Simulation summary

[HSE06] HfSnO3 (Pbam, orthorhombic): energy of formation = -2.5 eV per atom
[r²SCAN] La2AlGe2 (Immm, orthorhombic): volume = 25 Å³ per atom
[r²SCAN] EuPb(110) (P4/mmm, tetragonal): adsorption energy of whole NH3 in r2SCAN = -0.78 eV
[r²SCAN] Hf6CN2(2-1-12) (P-31m, trigonal): surface energy = 2.1 J/m²
[r²SCAN] MnZnBi (P2_1/m, monoclinic) (remark: the magnetic order is undecided): largest atomic moment = 3.81 μB, magnetisation = 0.00 T, size of the spin polarisation at Fermi level = 0.00 %, lead of parallel spins over the best other order = -3 meV per magnetic atom
[r²SCAN] ZnMn2Se4 (Fd-3m, cubic): largest atomic moment = 3.97 μB, magnetisation = 0.62 T, size of the spin polarisation at Fermi level = 100 %, lead of parallel spins over the best other order = 65 meV per magnetic atom
[HSE06] rhombohedral La2NiMnO6 (R-3, rhombohedral): net moment = 0.5 μB per atom [expt.: La2NiMnO6 (P21/c): saturation moment per atom = 0.439 μB (polycrystal, 5 K, magnetization up to 5 T)]
[r2SCAN, against HSE06's band edges] Al2SnO4 (Ama2, orthorhombic), interstitial Li: defect's donor level, below the conduction-band bottom = 1.29 eV, defect's deepest level, from the nearer band edge = 1.29 eV
[r²SCAN] LaMn2PN(112) (Cmcm, orthorhombic): work function = 3.0 eV
[r2SCAN+U] Mn7F16 (C2/m, monoclinic): net moment = 1.0 μB per atom
[TASK] ordered Sc0.25Al0.75N (Cm, monoclinic): computed excess of the least direct gap over the band gap in TASK = 0.10 eV
[r2SCAN, from the Fermi surface] Hf2Co2Ga (Immm, orthorhombic): mean plasma frequency = 3.87 eV